Simulation summary

formula  symmetry  case  functional  remark  highest Γ-point phonon frequency [cm^-1]  measured
In2C  P63/mmc, No. 194  -  PET-MAD-S 1.6 (machine-learned potential)  without LO-TO splitting  461  -
Nb4GaSi  I422, No. 97  keeping the Zr4GaSi lattice  PBEsol  without LO-TO splitting  295  -
Cd3SSeTe  Imm2, No. 44  -  Stillinger-Weber (force field)  without LO-TO splitting  363  -
ScAl2Si  Cmcm, No. 63  -  HSE06  without LO-TO splitting  365  -
MgPt2Al  I4/mmm, No. 139  -  PBEsol  without LO-TO splitting  351  -
Ni3Zn3Ge  R-3m  -  PBEsol  without LO-TO splitting  293  -
fergusonite YNbO4  C2/c  -  r2SCAN  without LO-TO splitting  810  highest zone-centre phonon 815 cm⁻¹ (M fergusonite (monoclinic), powder, Raman-active modes only, Raman spectroscopy)
CdZn2STe2  I-4m2  -  Stillinger-Weber (force field)  without LO-TO splitting  405  -
wurtzite AlAs  -  at a pressure of 3 GPa  PBEsol  without LO-TO splitting  374  AlAs (zinc blende, F-43m) at ambient pressure: highest zone-centre phonon 363 cm⁻¹ (Raman)
CaLa2SbN  P4/mmm, No. 123  -  PBEsol  without LO-TO splitting  322  -
β-cristobalite SiO2  I-42d, No. 122  under +3% shear between [110] and [001]  HSE06  without LO-TO splitting  1163  unstrained SiO2 (P42/mnm): highest zone-centre phonon 966.2 cm⁻¹ (Raman)
CsNa2I3  P-3m1  -  LDA  without LO-TO splitting  175  -